Simulation summary

GeBi₂Sb₂Te₇ in P-3m1 (uniaxial [11-20] strain of -1.5%) was studied in rev-vdW-DF2, where its energy relative to the unstrained structure equals 1.252 meV/atom and its axial stress under uniaxial loading (tensile positive) equals -0.813 GPa. Within PET-OMat-S (machine-learned potential), GePb₅ in P3m1 (remark: without LO-TO splitting) is found to have a maximum zone-center phonon frequency (no LO-TO splitting) of 155 cm⁻¹. CdAg₂Sc in Fm-3m was studied in PBEsol (remark: without LO-TO splitting), where its maximum zone-center phonon frequency (no LO-TO splitting) equals 205 cm⁻¹. Within PBE, GaSb in Fm-3m is found to have a volume of 24.4 Å3/atom. Within revPBE, cubic TiBaO₃ (+2% strain along [001], no Poisson relaxation) (remark: doubtful) is found to have a hole conductivity effective mass (directional harmonic mean) of 1.147 mₑ. A 2D sheet of NbSeTe was studied in HSE03 (remark: doubtful: this k-mesh is coarse for a metal), where its work function equals 4.73 eV. AgCo₂ in I4/mmm (-1.2% biaxial strain parallel to (001)) was studied in PBEsol, where its lattice constant a equals 2.638 Å, its length of lattice vector c equals 10.77 Å, its ρ_calc equals 10.01 g/cm3, its mean nearest-neighbour distance equals 2.435 Å, its shortest Co–neighbor distance in the first coordination shell equals 2.334 Å and its longest Co bond length in the first coordination shell equals 2.334 Å. ordered Na₀.₅Li₀.₅S in P3m1 was studied in PBE, where its hole conductivity effective mass (directional harmonic mean) equals 1.346 mₑ. NiAs-type MoN in P63/mmc (+4.5% shear strain between [0001] and [11-20]) was studied in r2SCAN, where its computed E_gap equals 0.00 eV. Experiment gives unstrained MoN (phase not stated) a band gap of 0 eV (a metal, no gap). ordered Ta₁.₅Nb₁.₅Br₈ in Cm (-0.5% biaxial strain parallel to (001)) was studied in PBE+D3(BJ) (remark: doubtful: the gap is so narrow that the bands may be crossed or inverted), where its computed min. direct gap equals 0.057 eV. Within PBEsol, In4AlGaAs2Sb4 in Cm (-0.5% biaxial strain in the (010) plane) is found to have an energy relative to the unstrained structure of 0.475 meV/atom and an average in-plane stress (tensile positive) of -0.482 GPa. BeZnSeTe in P3m1 (+1.5% biaxial strain in the (0001) plane) was studied in PBE0@PBE, where its computed min. direct gap equals 2.685 eV. Within rev-vdW-DF2, PtCrS₄ in P2/m is found to have a N(E) within ~0.2 eV of EF of 0.435 states/eV per atom, a spin polarization near the Fermi level of 41.82 % and a highest spin magnetic moment among all atomic sites of 2.493 μB. Within PBE, a 2D sheet of ordered Zr₀.₅Ti₀.₅SeTe (biaxial strain ε∥ = +0.75%) is found to have a mean nearest-neighbour distance of 2.675 Å, a vertical height h between the lowest and highest atoms of 3.360 Å, a shortest Ti–neighbor distance in the first coordination shell of 2.577 Å and a longest Ti bond length in the first coordination shell of 2.832 Å. SnMnCu₂ in Ama2 (uniaxial [100] strain of +1.5%) was studied in PBEsol (remark: not the ground state), where its volume equals 14.1 Å3/atom. In the lab, unstrained SnMnCu2 (Fm-3m) shows a volume of 14.72 Å³/atom (diffraction). NiCu in P-6m2 (-3% biaxial strain in the (0001) plane, other dimensions held) was studied in LDA (remark: doubtful), where its N(E) within ~0.2 eV of EF equals 1.130 states/eV per atom. Within PBE, Li2Ca2SbAs in Pmm2 (-2.4% uniaxial strain along [100]) is found to have a computed E_gap of 0.00 eV. Within r2SCAN, MgPb₂SeTe₂ in I4mm is found to have a ρ_calc of 7.027 g/cm3, a mean nearest-neighbour distance of 2.947 Å, a lattice constant a of 4.437 Å, a length of lattice vector c of 18.55 Å and a Mg-site bond length averaged over the 6 nearest neighbours of 3.043 Å. Within HSE06@PBE, AlGa2N3 in Cmc21 is found to have a computed min. direct gap of 4.013 eV. Measurements on AlGa2N3 (alloy, P63mc) find a band gap of 4.09 eV (film, photoluminescence peak). Within PET-OMat-S (machine-learned potential), VHf in P-6m2 is found to have a volume of 18.3 Å3/atom. Within SevenNet-0 (machine-learned potential), Ni₂HfSrSb₂ in R3m (uniaxial [1-100] strain of +1%) is found to have an energy relative to the unstrained structure of 0.586 meV/atom and an axial stress under uniaxial loading (tensile positive) of 0.795 GPa. MnCrAs₂ in Pmc2₁ was studied in PBEsol, where its net magnetic moment μ equals 0.76 μB/atom. VTaSi₄ in P2 was studied in PET-OMat-S (machine-learned potential), where its volume equals 13.8 Å3/atom. Within r2SCAN, Sn₂BiNaO₆ in P4mm is found to have an electron effective mass m* of 0.30 mₑ. GaInO₃ in R32 (-2.25% (0001) biaxial strain, out-of-plane dimension fixed) was studied in PBE, where its computed E_gap equals 1.75 eV. Experiment gives unstrained GaInO3 (β-Ga2O3 type, C2/m) a band gap of 3.3 eV (approximate). Within PET-OMAD-S (machine-learned potential), TaNb₂ZrSi₈ in C222 (+3.6% (001) biaxial strain, out-of-plane dimension fixed) is found to have an energy relative to the unstrained structure of 46.73 meV/atom and an average in-plane stress (tensile positive) of 12.88 GPa. ordered Al₀.₂₅Sc₀.₇₅N in Pmmm was studied in PBEsol, where its computed E_gap equals 0.17 eV. OsBC in P6₃mc was studied in PBEsol, where its N(E) within ~0.2 eV of EF equals 0.489 states/eV per atom. Within PET-MAD-S 1.6 (machine-learned potential), ordered W₀.₅Mo₀.₅Sb in P-6m2 (-0.8% biaxial strain parallel to (10-10)) is found to have a volume of 19.5 Å3/atom. Within B3LYP, CuAu-I-type GaSb₀.₅As₀.₅ (+1.5% biaxial strain parallel to (100)) (remark: doubtful: it includes the strain energy of another functional's geometry) is found to have an energy relative to the unstrained structure of -3.288 meV/atom. příbramite (CuSbSe₂) was studied in PET-OMAD-S (machine-learned potential), where its volume equals 23.0 Å3/atom. Within HSE06@PBE, ordered ZnS₀.₅Se₀.₅ in P-4m2 (+2.25% biaxial strain parallel to (001)) is found to have a computed min. direct gap of 2.557 eV.